- KAlTe2 [I4/mcm, no. 140]: DFT (r2SCAN) highest zone-centre vibration of the computed cell 344.3 cm⁻¹
- C54-TiSi2, vanadium atom occupying a Ti lattice site, 25% V doping: DFT-PBEsol density of states within about 0.4 eV of the Fermi level 0.317 states/eV per atom
- TaWMo2Si8 [Cmm2, no. 35]: DFT-PBEsol density of states within about 0.4 eV of the Fermi level 0.237 states/eV per atom, shear modulus (Hill average) 166.2 GPa, Young's modulus (Hill average) 396.6 GPa, Poisson's ratio (Hill average) 0.193, longitudinal speed of sound in a polycrystal 7.408 km/s, transverse speed of sound in a polycrystal 4.570 km/s
- GeSb2Se4 [R3m, no. 160], sheet, N = 2 layers: AM05 (remark: doubtful) work function 4.45 eV
- CoPdTe4 [P2/m], under -1.6% of biaxial strain in the (001) plane ({10-10} on the underlying hexagonal axes): DFT (LDA) lattice constant a 5.056 Å, lattice constant b 3.775 Å, lattice constant c 6.864 Å
- YAuPb, (110) film, thickness ≈ 10 Å, Hg substituted for the outermost Au: optB86b-vdW density of states within about 0.2 eV of the Fermi level 0.668 states/eV per atom
- ordered Sn0.4Ge0.6Se0.2Te0.8 [Cm, no. 8]: DFT-PBE (remark: without LO-TO splitting) top optical phonon 174 cm-1
- ZrSiC2 [R3m, no. 160], point defect v_C⁰ (next to 1 Si), biaxial ε∥ = +3.6%, (0001) plane in the ordered lattice's basis, cell size 28 atoms: HSE06@PBE theoretical widest gap near the Fermi level 0.919 eV, theoretical gap between filled and empty levels 0.919 eV
- L12 AuCu3, (1 1 1)-oriented surface, 10.7 Å thick film: DFT (r2SCAN) theoretical band gap 0.00 eV; vs experimental value: bulk AuCu3 (Pm-3m): band gap = 0 eV (a metal, no gap)
- α-quartz-type GaAsO4 [P3121]: DFT (r2SCAN) (remark: doubtful: two programs disagree under PBEsol) mean distance to the nearest neighbour 1.708 Å, mean distance from As to its 4 nearest neighbours 1.684 Å
- Zr3SiGe2N8 [C2, no. 5]: GLLB-SC mean electron mass 0.55 m_e
- D023 ZrAl3 [I4/mmm], (100) surface, 8.0 Å film: DFT-PBEsol surface energy 1.87 J/m2
- Sc2Te3 [R-3m, no. 166], sheet, N = 3 layers: DFT (LDA) ionization energy 5.33 eV
- MgHfO3 [R3c], neutral Hf vacancy, 40-atom cell: DFT-PBEsol mean outward shift of the defect site's first shell of neighbours 0.244 Å, largest shift of a host atom 0.355 Å
- NaCuO2 [C2/m, no. 12], point defect F_O, 16.7% F doping: PBE+U net spin moment of the cell 1 μB, largest spin moment on one atom 0.533 μB
- Sr2TiVO6 [P4/mmm, no. 123]: WC (remark: doubtful: the smearing may have much effect on the result) largest spin moment on one atom 0.714 μB
- In2Al4N5P [P3m1, no. 156], point defect v_In⁰ (4-fold site), 36-atom supercell, referenced to the pure elements: DFT-PBEsol defect formation energy 5.11 eV
- NbWSi4 [C2/m, no. 12], point defect Hf_Nb, -3% equibiaxial strain parallel to (001), a {101} plane of the underlying tetragonal lattice, Hf doping level 16.7%: DFT-PBEsol density of states within about 0.4 eV of the Fermi level 0.252 states/eV per atom
- B1 LiCl: DFT-PBE volume 17.1 Å³/atom; vs experimental value: volume = 17.00 Å³/atom (diffraction)
- WSiC2 [P3m1, no. 156], point defect v_C⁰ (next to 4 W), simulation box of 32 atoms: DFT-PBEsol density of states within about 0.4 eV of the Fermi level 0.298 states/eV per atom
- Mg4SSe3 [R3m], neutral S vacancy, 32-atom cell: DFT (LDA) theoretical widest gap near the Fermi level 1.381 eV, theoretical gap between filled and empty levels 1.381 eV
- LaYO3 [P-3m1, no. 164]: DFT (r2SCAN) energy of formation -3.72 eV/atom
- Rh, (110) film, ≈8-Å-thick layer: DFT-PBEsol density of states within about 0.2 eV of the Fermi level 1.637 states/eV per atom
- Co2PtNi9 [P-3m1, no. 164]: EAM (force field) bulk modulus 191 GPa